Computed values

Sc₃In₂N₅ (space group R3̄m, no. 166); LDA; a-axis lattice constant 3.204 Å; unit-cell parameter c 38.49 Å; ρ_calc 6.328 g/cc; mean NN distance 2.233 Å; mean bond length at the In site for 6-fold coordination 2.292 Å
Hf₂S₃Se (space group P3m1, no. 156), point defect As_S (site 3 of 3), substituted fraction x = 1/12; r2SCAN+D3(BJ); a-axis lattice constant 3.665 Å; unit-cell parameter c 11.85 Å; mean dopant-site bond length (CN = 3) 2.632 Å; atomic volume change ΔΩ/Ω_0 -0.457 %
GaAl₂H₉ (space group P3̄m1, no. 164); GGA-PBE; a-axis lattice constant 4.899 Å; unit-cell parameter c 6.001 Å; ρ_calc 1.767 g/cc; mean NN distance 1.725 Å; mean bond length at the Al site for 6-fold coordination 1.723 Å
In₄TeSeS₂ (space group P3m1, no. 156), point defect As_Te, substituted fraction x = 1/4; PBE+D3(BJ); a-axis lattice constant 3.986 Å; unit-cell parameter c 16.62 Å; mean dopant-site bond length (CN = 3) 2.644 Å; atomic volume change ΔΩ/Ω_0 -1.945 %
Al₃V₃C₄O₄ (space group Pm, no. 6), point defect F_O (next to 3 V), dopant: F, 25%; GGA-PBE; a-axis lattice constant 7.523 Å; b-axis length 3.284 Å; unit-cell parameter c 7.961 Å; mean dopant-site bond length (CN = 3) 2.059 Å; atomic volume change ΔΩ/Ω_0 1.113 %
FeB-type hafnium monosilicide; GGA-PBEsol; a-axis lattice constant 6.825 Å; b-axis length 3.759 Å; unit-cell parameter c 5.201 Å; ρ_calc 10.28 g/cc; mean NN distance 2.567 Å; smallest interatomic separation 2.449 Å; vs lab value: a = 6.889, b = 3.772, c = 5.223 Å (diffraction, on the paper's own axes), density = 10.27 g/cm³ (FeB type)
Sn₆S₃SeTe₂ (space group P1̄, no. 2); LDA; a-axis lattice constant 4.180 Å; b-axis length 7.158 Å; unit-cell parameter c 11.05 Å
In₂PSb (space group R3m, no. 160); r²SCAN; a-axis lattice constant 4.403 Å; unit-cell parameter c 21.68 Å
scandium tantalate (space group Pc, no. 7), point defect Nb_Ta, substituted fraction x = 1/4; GGA-PBEsol; a-axis lattice constant 5.008 Å; b-axis length 5.073 Å; unit-cell parameter c 5.144 Å; mean dopant-site bond length (CN = 7) 2.060 Å; atomic volume change ΔΩ/Ω_0 -0.015 %
CdZnTe₂ (space group R3m, no. 160); GGA-PBE; a-axis lattice constant 4.519 Å; unit-cell parameter c 22.26 Å
HfTaSe₄, 2D sheet; GGA-PBE; a-axis lattice constant 3.619 Å; b-axis length 6.295 Å; mean NN distance 2.630 Å; thickness excluding van der Waals radii 3.258 Å; mean bond length at the Ta site for 6-fold coordination 2.624 Å
In₃Ga₂As₅ (space group I4̄m2, no. 119); GGA-PBE; a-axis lattice constant 4.251 Å; unit-cell parameter c 30.14 Å; ρ_calc 5.237 g/cc; mean NN distance 2.592 Å; smallest interatomic separation 2.529 Å
CaSrF₄ (space group R3̄m, no. 166); GGA-PBEsol; a-axis lattice constant 3.967 Å; unit-cell parameter c 19.35 Å; ρ_calc 3.849 g/cc; mean NN distance 2.378 Å; smallest interatomic separation 2.335 Å
Sn₂Ge₂SeTe₃ (space group Pm, no. 6); r2SCAN+rVV10; a-axis lattice constant 4.712 Å; b-axis length 4.180 Å; unit-cell parameter c 11.77 Å
CdSnPSb (space group R3m); GGA-PBEsol; a-axis lattice constant 4.351 Å; unit-cell parameter c 21.44 Å
BTaO₄ (space group I4₁/amd, no. 141), point defect Cd_B, substituted fraction x = 1/6; GGA-PBEsol; a-axis lattice constant 6.275 Å; unit-cell parameter c 5.642 Å; mean dopant-site bond length (CN = 4) 2.059 Å; atomic volume change ΔΩ/Ω_0 4.369 %